First-principles data

Task: estimate the DFT-PBE result for TaCrFe4Ge2 in R-3m.
Answer: formation energy -0.12 eV per atom

Task: estimate the DFT-PBE result for Na2TiTeO6 in R3.
Answer: calculated least direct gap 2.58 eV

Task: estimate the G0W0@r2SCAN result for ZnS2O7 (zinc pyrosulfate) in P-1.
Answer: least direct gap by G0W0 from r2SCAN 8.79 eV and excess of the least direct gap over the band gap by G0W0 from r2SCAN 0.02 eV

Task: estimate the DFT-r2SCAN result for GdPd5In4 in P4/m.
Answer: largest atomic moment 7.07 μB, magnetisation 0.46 T, size of the spin polarisation at Fermi level 4 % and lead of parallel spins over the best other order 1 meV per magnetic atom

Q: What does PBE0 give for KBiF6 (potassium hexafluorobismuthate(V)) in R-3?
A: The formation energy is -2.27 eV per atom.

Q: What does DFT-HSE06 give for CaMg(AsO4)F in C2/c?
A: The calculated least direct gap is 6.32 eV.

Q: What does DFT-r2SCAN give for IrAl3 in P63/mmc?
A: The volume is 15.3 Å³ per atom.

Q: What does DFT-HSE06 give for PbCdSe2 in R-3m?
A: The calculated least direct gap is 1.30 eV.

Q: What does r2SCAN+rVV10 give for Ge2SiO6 in Cmc2_1?
A: The volume is 10.7 Å³ per atom.

Task: estimate the DFT-r2SCAN result for SrPuO4 in C2/m.
Answer: shear modulus 42 GPa and Young's modulus 115 GPa

Q: What does DFT-r2SCAN give for Mg2CoO3 in Immm?
A: The density is 4.60 g/cm³ and the cohesive energy is 5.10 eV/atom.

Task: estimate the DFT-PBE result for U5SiSb3 in P6_3/mcm.
Answer: magnetic moment 1.42 μB per atom

Task: estimate the DFT-PBE result for NpB6 (neptunium hexaboride) in Pm-3m.
Answer: density 7.35 g/cm³, energy above competing phases 44 meV/atom, cohesive energy 6.39 eV/atom and states at Fermi level 0.63 per eV per atom

Task: estimate the DFT-PBE result for LiTl2TaS4 in Ama2.
Answer: magnetic moment 0.00 μB per atom

Q: What does DFT-r2SCAN give for Tl2Ra2O5 in Ima2?
A: The formation energy is -1.69 eV per atom.

Q: What does r2SCAN+U+rVV10 give for Sr2FeO3 in Immm?
A: The magnetic moment is 0.00 μB per atom.

Q: What does DFT-r2SCAN give for Ti2MoCo9 in R3m?
A: The magnetic moment is 0.62 μB per atom.

Q: What does r2SCAN+rVV10 give for CsBaSb in F-43m?
A: The volume is 51.5 Å³ per atom.

Task: estimate the DFT-HSE06 result for BaO2 in P63/mmc.
Answer: calculated least direct gap 4.05 eV

Q: What does DFT-PBE give for Re2B2P in P6_3/mmc?
A: The bulk modulus is 294 GPa.

Task: estimate the DFT-PBE result for NiTi3S6 in R-3.
Answer: density 3.86 g/cm³, energy above competing phases 2 meV/atom, cohesive energy 5.11 eV/atom and states at Fermi level 0.35 per eV per atom

Q: What does DFT-PBE give for GaHf4Se8 in F-43m?
A: The density is 7.10 g/cm³, the energy above competing phases is 91 meV/atom, the cohesive energy is 4.93 eV/atom and the states at Fermi level is 0.49 per eV per atom.

Task: estimate the DFT-r2SCAN result for K3OsN3 in Cmcm.
Answer: volume 21.7 Å³ per atom

Q: What does DFT-r2SCAN give for K5Ni2O6 in Immm?
A: The density is 2.96 g/cm³, the energy above competing phases is 68 meV/atom and the cohesive energy is 3.62 eV/atom.

Task: estimate the r2SCAN+U result for FeCrO3 in R3c.
Answer: largest altermagnetic splitting 0.13 eV and lead of the best altermagnetic order over the best other 38.3 meV per magnetic atom

Q: What does DFT-r2SCAN give for Mg2Co3Si in R-3m (remark: the magnetic order is undecided)?
A: The largest atomic moment is 1.57 μB, the magnetisation is 0.00 T, the size of the spin polarisation at Fermi level is 0.0 % and the lead of parallel spins over the best other order is -1 meV per magnetic atom.

Experimentally, LiMoS2 (P-1) has a volume of 15.02 Å³/atom (diffraction).
Task: estimate the r2SCAN+rVV10 result for LiMoS2 in P-1.
Answer: volume 15.2 Å³ per atom

Task: estimate the r2SCAN with spin-orbit coupling result for SrCa2N2 in P-3m1.
Answer: inversion energy by r2SCAN (negative if inverted) 2.23 eV

Q: What does DFT-r2SCAN give for LiNpCu2P2 in P-3m1?
A: The density is 7.85 g/cm³, the energy above competing phases is -47 meV/atom, the cohesive energy is 4.25 eV/atom and the states at Fermi level is 0.10 per eV per atom.

In the lab, LuF3 (Pnma) shows a density of 8.44 g/cm³.
Q: What does r2SCAN+D4 give for LuF3 in Pnma?
A: The density is 8.04 g/cm³ and the energy above competing phases is 56 meV/atom.

Q: What does DFT-r2SCAN give for RbAu2TaSe4 in P2?
A: The magnetic moment is 0.00 μB per atom.

Task: estimate the DFT-r2SCAN result for Co5S6 in R-3.
Answer: magnetic moment 0.09 μB per atom